DFT results

Hf2NbN3 (P-3m1) / GGA-PBEsol / V/N: 11.1 Å³ per atom
ordered Hf0.6Zr0.4S0.6Se1.4 (P3m1) / r2SCAN+D3(BJ) / V/N: 24.5 Å³ per atom
NiO (Fm-3m) / GGA-PBE (remark: not the ground state; doubtful) / bulk modulus: 169 GPa [expt.: bulk modulus = 205 GPa (bunsenite, single crystal, 298 K, adiabatic)]
SrPbTiSnO6 (Pmm2), +1.5% biaxial strain in the (001) plane / LDA / orientationally averaged effective hole mass (harmonic average): 0.706 m0 / ΔE vs. the undeformed cell: 5.568 meV per atom / average in-plane normal stress (+ tensile, − compressive): 4.670 GPa
1T-TiTe2 (P-3m1) / LDA / V/N: 24.6 Å³ per atom [expt.: volume = 26.76 Å³/atom (diffraction)]
W3Zr2N5 (R-3m) / GGA-PBEsol / DOS within ~0.2 eV of EF: 0.463 states/eV per atom
Ca2MgH4P2O10 (P-1), biaxial ε∥ = +1%, (001) plane / GGA-PBEsol / V/N: 9.8 Å³ per atom [expt.: unstrained Ca2MgH4P2O10 (P-1): volume = 9.77 Å³/atom (diffraction)]
forsterite (Mg2SiO4) (Pnma), +1.5% uniaxial strain along [100], other dimensions held / mBJ / calculated lowest direct bandgap: 7.128 eV [expt.: unstrained Mg2SiO4 (forsterite, Pnma): band gap = 8.4 eV (single crystal)]